When unstrained Al4CO4 (Cmc21) is measured, the volume is 12.46 Å³/atom (diffraction). When orthorhombic Al4CO4 (space group Cmc21) (uniaxial strain ∥ [010]: +1%) is calculated with r²SCAN, the volume is 12.4 Å³/atom.
We ran HSE12s+SOC on CaPt3Cu2 (space group P6/mmm) and found that its volume is 17.0 Å³/atom.